DFT results

Task: estimate the DFT-PBEsol result for cadmium germanium nitride in No. 14.
Answer: theoretical VBM–CBM gap 0.6 eV

Task: estimate the DFT (LDA) result for MnI2 in C2/m (remark: doubtful).
Answer: m_e* 1.11 m0

Task: estimate the SevenNet-l3i5 (machine-learned potential) result for α-quartz silicon dioxide (-1% [0001] uniaxial strain).
Answer: strain-induced change in total energy 0.359 meV/atom and uniaxial stress σ (positive in tension) -0.852 GPa

Task: estimate the DFT-r2SCAN result for rutile hafnium dioxide.
Answer: theoretical minimum direct band gap 4.545 eV
As measured, HfO2 (phase not stated) has a smallest direct gap of 5.9 eV.

Task: estimate the DFT-PBE result for Li3LaPAs in No. 156.
Answer: Debye temperature derived from elastic moduli 401.7 K

Q: What does Stillinger-Weber (force field) give for a two-dimensional crystal of MoSeTe (-1.2% equibiaxial in-plane strain) (remark: without LO-TO splitting)?
A: The highest optical phonon frequency at Γ is 378 cm^-1.

Q: What does PET-OMAD-S (machine-learned potential) give for NbTa3Si4 in No. 25?
A: The incompressibility is 178 GPa.

Task: estimate the DFT-r2SCAN result for Cu3PS2Se2 in C2 (+4.5% shear strain between [100] and [010]).
Answer: strain-induced change in total energy 5.526 meV/atom and σ_shear 2.091 GPa

Q: What does MACE-MPA-0 (machine-learned potential) give for lead zirconate titanate 50/50 in No. 87 (+2.4% biaxial strain parallel to (001))?
A: The strain-induced change in total energy is 11.85 meV/atom and the average of the two in-plane principal stresses (tension taken as positive) is 5.678 GPa.

Q: What does DFT (LDA) give for W2Mo2SSe7 in No. 6 (+3% biaxial strain parallel to (001))?
A: The m_e* is 0.53 m0.

Task: estimate the PBE+D3(BJ) result for 1T-SnSSe.
Answer: lattice parameter a 3.753 angstrom, c 5.908 angstrom, mass density 5.292 g/cm^3 and mean nearest-neighbour (NN) spacing 2.643 angstrom

Q: What does HSEsol give for a sheet of GeSe?
A: The electron affinity (EA) is 4.1 eV.

Task: estimate the rev-vdW-DF2 result for Sn3GeSe8 in No. 10.
Answer: V/N 25 Å³ per atom

Task: estimate the MACE-MPA-0 (machine-learned potential) result for HfRhGe in P-62m (-2% uniaxial strain along [0001]).
Answer: strain-induced change in total energy 2.652 meV/atom and uniaxial stress σ (positive in tension) -2.466 GPa

Q: What does DFT-PBE give for K2La2Ti3O10 in No. 139 (+0.8% biaxial strain parallel to (110))?
A: The V/N is 14 Å³ per atom.

Task: estimate the PW91+U result for SrFeCO2 in P4/mmm.
Answer: magnetic moment per atom 0.4 μ_B/atom

Task: estimate the WC result for Sc2AlN3 in No. 119.
Answer: theoretical VBM–CBM gap 2.0 eV

Task: estimate the DFT-HSE06 result for Pb3ZrTi2O9 in Pm.
Answer: theoretical VBM–CBM gap 3.5 eV

Q: What does HSE06@PBE give for AgLaI4 in Pmc21?
A: The theoretical minimum direct band gap is 3.242 eV.

Q: What does DFT-PBE give for SnGe3Se4 in No. 9?
A: The hole effective mass (harmonic mean over directions) is 0.472 m0.

Task: estimate the DFT-PBEsol result for Ti2NiCN2 in P3m1.
Answer: V/N 10 Å³ per atom

Task: estimate the DFT-PBEsol result for CaZnO2 in No. 115.
Answer: m_e* 0.27 m0

Q: What does rev-vdW-DF2 give for WMo3O12 in No. 6 (-2.4% [100] uniaxial strain)?
A: The lattice parameter a is 3.776 angstrom, the b-axis lattice constant is 3.741 angstrom, the c is 14.34 angstrom, the mass density is 5.441 g/cm^3, the mean nearest-neighbour (NN) spacing is 1.783 angstrom and the shortest W–neighbor distance in the first coordination shell is 1.710 angstrom.

Task: estimate the PBEsol+SOC result for ThP in Pm-3m (remark: without LO-TO splitting).
Answer: highest optical phonon frequency at Γ 208 cm^-1

Task: estimate the DFT-PBEsol result for dizirconium silicide in No. 140 (+4.5% biaxial strain parallel to (001)).
Answer: out-of-plane strain normal to (001) -2.509 %

Q: What does PET-OMat-S (machine-learned potential) give for In2AsAl2N5 in R3m?
A: The ΔH_f is -0.2 eV per atom.

Q: What does SevenNet-0 (machine-learned potential) give for AgAl in No. 187 (-1% biaxial strain parallel to (0001))?
A: The V/N is 17 Å³ per atom.
When unstrained AgAl (R-3m) is measured, the volume is 17.18 Å³/atom (diffraction).

Q: What does DFT-PBEsol give for Li3NbAs2Cl2 in No. 42 (at 3 gigapascals)?
A: The lattice parameter a is 7.504 angstrom, the b-axis lattice constant is 10.68 angstrom, the c is 6.697 angstrom, the mass density is 4.140 g/cm^3, the mean nearest-neighbour (NN) spacing is 2.515 angstrom and the avg. NN distance at the Nb site (7 neighbors) is 2.653 angstrom.

Q: What does DFT-PBE give for tetragonal lanthanum oxide chloride?
A: The V/N is 20 Å³ per atom.
Experimentally, LaOCl (P4/nmm) has a volume of 19.46 Å³/atom (diffraction).

Task: estimate the DFT-PBE result for Fe3Co2Mn in No. 164.
Answer: magnetic moment per atom 2.1 μ_B/atom

Q: What does DFT (LDA) give for RhCo4Ni in No. 156?
A: The magnetic moment per atom is 1.2 μ_B/atom.

Task: estimate the mBJ result for HfGe3Si2N8 in No. 6.
Answer: theoretical VBM–CBM gap 3.4 eV